MnRh2Lu (space group Fm-3m) was studied in WC, where its density of states within about 0.2 eV of the Fermi level equals 0.465 states/eV per atom, its mean Fermi velocity equals 3.166 10⁵ m/s, its spin polarisation near the Fermi level equals 45.34 % and its largest spin moment on one atom equals 3.701 μB.

Within GGA-PBEsol, a 2D sheet of TiVS4 is found to have a density of states within about 0.2 eV of the Fermi level of 0.578 states/eV per atom, a spin polarisation near the Fermi level of 34.03 % and a largest spin moment on one atom of 0.620 μB.

LaPd5 (space group P6/mmm, hexagonal) was studied in LDA (remark: doubtful: the average over energy may be far from the value at the Fermi level itself, and can even change the other way), where its density of states within about 0.2 eV of the Fermi level equals 0.804 states/eV per atom.

Within r2SCAN+rVV10, LaInN2 (space group P4/mmm, tetragonal) (at 12 GPa) is found to have a density of states within about 0.2 eV of the Fermi level of 0.178 states/eV per atom.

ZrSnS4 (space group P2/m, monoclinic) (at 4 GPa) was studied in PBE+D3(BJ), where its density of states within about 0.2 eV of the Fermi level equals 0.084 states/eV per atom.

Pb2CuIn (space group P4/mmm) was studied in GGA-PBEsol, where its density of states within about 0.2 eV of the Fermi level equals 0.415 states/eV per atom, its mean Fermi velocity equals 9.743 10⁵ m/s, its shear modulus (Hill average) equals 9.47 GPa, its Young's modulus (Hill average) equals 26.90 GPa, its elastic constant C11 equals 65.01 GPa and its elastic constant C12 equals 55.12 GPa.

face-centered cubic nickel was studied in GGA-PBEsol, where its density of states within about 0.2 eV of the Fermi level equals 1.608 states/eV per atom, its mean Fermi velocity equals 2.961 10⁵ m/s, its spin polarisation near the Fermi level equals -79.13 %, its shear modulus (Hill average) equals 110.1 GPa, its Young's modulus (Hill average) equals 285.8 GPa and its elastic constant C11 equals 325.8 GPa. In experiments on it, the shear modulus is 76 GPa (electroformed), the Young's modulus is 214 GPa (fcc) and the C11 is 250.8 GPa (fcc, single crystal, 300 K, adiabatic).

NaTl-type LiZn was studied in LDA (VWN), where its density of states within about 0.2 eV of the Fermi level equals 0.319 states/eV per atom and its mean Fermi velocity equals 9.805 10⁵ m/s.

Within RPBE, GeReS2Se2 (space group P3m1) is found to have a density of states within about 0.2 eV of the Fermi level of 0.547 states/eV per atom, a spin polarisation near the Fermi level of 62.49 % and a largest spin moment on one atom of 0.658 μB.

Within GGA-PBE, MgN2 (space group I4/mmm, tetragonal) is found to have a density of states within about 0.2 eV of the Fermi level of 0.533 states/eV per atom and a mean Fermi velocity of 4.079 10⁵ m/s.

TiMoGe2Si2 (space group C2, monoclinic) (biaxially strained by +2.4% in the (100) plane) was studied in optB86b-vdW, where its density of states within about 0.2 eV of the Fermi level equals 0.447 states/eV per atom.

Within GGA-PBEsol, Ag (space group Fm-3m) is found to have a density of states within about 0.2 eV of the Fermi level of 0.263 states/eV per atom, a mean Fermi velocity of 14.20 10⁵ m/s, a shear modulus (Hill average) of 34.82 GPa, a Young's modulus (Hill average) of 95.14 GPa, an elastic constant C11 of 143.0 GPa and an elastic constant C12 of 106.0 GPa. Experiment gives it a shear modulus of 29.5 GPa, a Young's modulus of 81 GPa, a C11 of 124 GPa (single crystal, 300 K) and a C12 of 92 GPa (cubic, single crystal, 298 K, adiabatic).

TaCoNi2Al2 (space group Amm2) was studied in r²SCAN, where its density of states within about 0.2 eV of the Fermi level equals 0.528 states/eV per atom.

Within LDA, VWSi4 (space group Cmmm, orthorhombic) (under uniaxial strain of +1% in the [100] direction, other dimensions fixed) is found to have a density of states within about 0.2 eV of the Fermi level of 0.328 states/eV per atom.

GeVCSn (space group Pmm2, orthorhombic) was studied in revPBE, where its density of states within about 0.2 eV of the Fermi level equals 0.666 states/eV per atom and its mean Fermi velocity equals 3.519 10⁵ m/s.

CoRu (space group Cmme, orthorhombic) was studied in GGA-PBEsol, where its density of states within about 0.2 eV of the Fermi level equals 1.591 states/eV per atom, its mean Fermi velocity equals 3.025 10⁵ m/s, its spin polarisation near the Fermi level equals -30.24 % and its largest spin moment on one atom equals 1.813 μB.

Within GGA-PBE, La2NiAlO6 (space group P4/mmm, tetragonal) is found to have a density of states within about 0.2 eV of the Fermi level of 0.100 states/eV per atom, a spin polarisation near the Fermi level of 0.91 % and a largest spin moment on one atom of 0.178 μB.

Bi2Zn (space group I4/mmm) was studied in r2SCAN+rVV10, where its density of states within about 0.2 eV of the Fermi level equals 0.434 states/eV per atom.

Within GGA-PBEsol, Ti2PdNiSi4 (space group Pm, monoclinic) ([010]–[001] shear strain: +6.75%) is found to have a density of states within about 0.2 eV of the Fermi level of 0.336 states/eV per atom, an energy relative to the unstrained cell of 21.89 meV/atom and a shear stress of 7.209 GPa.

ordered TiTa0.5Nb0.5N2 (space group P2/m, monoclinic) ([001]–[010] shear strain: +3.6%) was studied in LDA, where its density of states within about 0.2 eV of the Fermi level equals 0.439 states/eV per atom.

Within GGA-PBEsol, Hf2ZrCN2 (space group P3m1, trigonal) is found to have a density of states within about 0.2 eV of the Fermi level of 0.280 states/eV per atom.

Within PBE+D3(BJ), alpha-stannous oxide (biaxially strained by -2.25% in the (001) plane) is found to have a density of states within about 0.2 eV of the Fermi level of 0.063 states/eV per atom, an energy relative to the unstrained cell of 9.513 meV/atom and a mean in-plane stress, positive in tension of -4.017 GPa.

Ca3Zr3Sn2C2 (space group P-4m2) (+1% biaxial strain in the (100) plane) was studied in GGA-PBE, where its density of states within about 0.2 eV of the Fermi level equals 0.544 states/eV per atom, its energy relative to the unstrained cell equals 2.485 meV/atom and its mean in-plane stress, positive in tension equals 1.783 GPa.

Within GGA-PBEsol, Ti6IrAu (space group Pm-3, cubic) (under uniaxial strain of +3% in the [001] direction, other dimensions fixed) is found to have a density of states within about 0.2 eV of the Fermi level of 1.267 states/eV per atom, an energy relative to the unstrained cell of 8.908 meV/atom and a uniaxial stress, positive in tension of 7.071 GPa.